C12HNF10 (C2): calculated and measured properties

Volume
- lab: 11.48 Å³/atom (130 K, diffraction)
- calculated, r2SCAN+rVV10: 10.81 Å³/atom